Simulation summary

MACE-MPA-0 (machine-learned potential) gives ScZn2SbO6 (space group Fm-3m) a softest optical mode frequency at q = 0 (negative if unstable) of -327.0 cm^-1.
GGA-PBE gives Ti3Nb3Al2C4 (space group P-3m1) (+3% biaxial strain in the (10-10) plane) a cell parameter along the c axis of 19.49 Å, a mass density of 5.271 g/cm^3, a mean distance to the closest neighbouring atom of 2.278 Å, a shortest Nb–neighbor distance in the first coordination shell of 2.164 Å, a maximum distance from Nb to its first-shell neighbors of 2.267 Å and a strain along the (10-10) plane normal of -1.360 %.
GGA-PBEsol gives epsilon-Ag3Sn (space group Pmmn) (-1.6% (001) biaxial strain) a mean atomic volume of 17.9 A^3/atom. In experiments on unstrained Ag3Sn (Pmmn), the volume is 18.49 Å³/atom (diffraction).
SevenNet-0 (machine-learned potential) predicts that Mg3GaN (space group Pm-3m) has a softest optical mode frequency at q = 0 (negative if unstable) of 91.14 cm^-1.
GGA-PBEsol gives NaLaHf2O6 (space group P4/mmm) a mean atomic volume of 13.4 A^3/atom.
GGA-PBEsol predicts that Ta3VO10 (space group Pm) has an enthalpy of formation of -2.71 eV/atom.
LDA predicts that ordered Hf0.5Ti0.5Se2 (space group Cmmm) (uniaxially strained by +4.5% along [100], zero transverse strain) has an electronic density of states near the Fermi level (within about 0.2 eV) of 0.146 states/eV per atom, an elastic strain energy of 24.58 meV atom⁻¹ and a uniaxial tensile stress (negative in compression) of 7.046 GPa.
GGA-PBE gives Co2Ag3Cu (space group P2/m) (pressurized to 3 GPa) an electronic density of states near the Fermi level (within about 0.2 eV) of 0.880 states/eV per atom, a spin polarization near the Fermi level of -66.17 % and a highest spin magnetic moment among all atomic sites of 1.720 μB.
HSE06@PBE predicts that Cs2O (space group R-3m) (ε_[1-100] = +3%, uniaxial) has a calculated minimum vertical band gap of 2.296 eV. Measurements on unstrained Cs2O (R-3m) find a smallest direct gap of 2.2 eV (powder, 4.2 K, optical absorption).
GGA-PBE predicts that CuNi (space group P-6m2) (pressurized to 7.5 GPa) has an a of 2.478 Å, a cell parameter along the c axis of 4.115 Å, a mass density of 9.273 g/cm^3, a mean distance to the closest neighbouring atom of 2.478 Å, a shortest Ni–neighbor distance in the first coordination shell of 2.478 Å and a maximum distance from Ni to its first-shell neighbors of 2.506 Å.
GFN1-xTB (tight binding) predicts that ordered Sn0.1Si0.9 (space group I-4m2) (ε_[001] = +0.5%, uniaxial) (remark: without LO-TO splitting) has a maximum zone-center phonon frequency (no LO-TO splitting) of 456 cm^-1.
GGA-PBE predicts that ordered Si2.25Ge0.75N4 (space group P1) (-0.5% (100) biaxial strain) has an elastic strain energy of 0.749 meV atom⁻¹ and a ⟨σ∥⟩ (tension positive) of -2.167 GPa.
rev-vdW-DF2 predicts that NbWC (space group P3m1) has an electronic density of states near the Fermi level (within about 0.2 eV) of 0.358 states/eV per atom and a mean magnitude of the group velocity on the Fermi surface of 6.343 10⁵ m/s.
GGA-PBE predicts that ordered In0.75Ga0.25Te0.5Se0.5 (space group F222) ((100) plane strained biaxially by +1.5%, remaining dimensions unchanged) has a mean distance to the closest neighbouring atom of 2.916 Å, a shortest Te–neighbor distance in the first coordination shell of 2.844 Å and a maximum distance from Te to its first-shell neighbors of 2.844 Å.
GGA-PBEsol gives a 2D form of GaSbSe3 (remark: doubtful) an ionisation energy of 4.97 eV.
rev-vdW-DF2 gives ordered KCaCl2.5Br0.5 (space group Cmmm) a softest optical mode frequency at q = 0 (negative if unstable) of -57.73 cm^-1.
MACE-MPA-0 (machine-learned potential) gives AgGaZr2O6 (space group P4/mmm) a softest optical mode frequency at q = 0 (negative if unstable) of -207.7 cm^-1.
GGA-PBEsol predicts that NaFeSe2 (space group C2221) has a magnetization M of 0.00 μ_B/atom.
AM05 predicts that CoNi3Sn4 (space group R3) has a calculated band gap Eg of 0.00 eV.
GGA-PBE gives Ba2InNbO6 (space group P4/mmm) (remark: doubtful: the gap is so narrow that the bands may be inverted) a hole effective mass (harmonic mean over directions) of 0.635 m_e.
LDA predicts that AlB3As4 (space group P-43m) (-3% (001) biaxial strain) has an electron effective mass m* of 0.31 m_e.
r²SCAN predicts that ordered PbZr0.5Ti0.5O3 (space group R3m) (remark: doubtful: it includes the strain energy of another functional's geometry) has a ΔE relative to Pmm2 of -2.58 meV atom⁻¹.
GGA-PBE gives ordered NbP0.5As0.5 (space group P-6m2) an electronic density of states near the Fermi level (within about 0.2 eV) of 0.416 states/eV per atom and a mean magnitude of the group velocity on the Fermi surface of 3.007 10⁵ m/s.
PET-OMat-S+D3(BJ) (machine-learned potential) gives ordered Hg0.25Mg0.75S0.75Se0.25 (space group P3m1) a K0 of 55 GPa.